1. (010)-oriented ordered In0.8Al0.2P0.4Sb0.6 surface (space group Imm2), 6.6 Å thick layer: HSE computed smallest direct gap 0.792 eV
2. (101)-oriented Zn2GeTe4 surface (space group I-42m), 21.3 Å thick layer: HSEsol computed smallest direct gap 1.689 eV
3. (010)-oriented ordered Ga0.75Al0.25N surface (space group Cm), 7.9 Å thick layer: PBE0@PBE computed smallest direct gap 3.905 eV [measured: Ga0.75Al0.25N (alloy, P63mc): band gap = 3.95 eV (film, 106 nm, 300 K, spectroscopic ellipsometry)]
4. SrCaTe4 (space group P4/nbm), (100) surface, 10.3 Å film: HSE computed smallest direct gap 1.902 eV
5. (100)-oriented Tl2MgSiTe4 surface (space group I-42m), 12.5 Å thick layer: HSE computed smallest direct gap 1.393 eV
6. Sn4Ir4In2Ca (space group I-42m): r²SCAN (remark: doubtful: the gap is so narrow that the bands may be crossed or inverted) computed smallest direct gap 0.316 eV
7. Cs2NaScH6 (space group Fm-3m): WC computed smallest direct gap 2.607 eV
8. SnZrS4 (space group C2/m): r2SCAN+D3(BJ) computed smallest direct gap 1.531 eV
9. (100)-oriented GaIn2PSb2 surface (space group I-4m2), 4.4 Å thick layer: HISS computed smallest direct gap 1.545 eV
10. (11-20)-oriented TlKCl2 surface (space group R3m), 8.7 Å thick layer: r2SCAN+SOC computed smallest direct gap 4.003 eV
11. (110)-oriented half-Heusler lithium magnesium nitride surface, 8.8 Å thick layer: HSE computed smallest direct gap 2.362 eV [measured: bulk LiMgN (alloy, Fm-3m): band gap = 3.2 eV (photoacoustic spectroscopy)]
12. Cs3AuO (space group P63/mmc), (10-10) surface, 13.4 Å film: HSE computed smallest direct gap 2.443 eV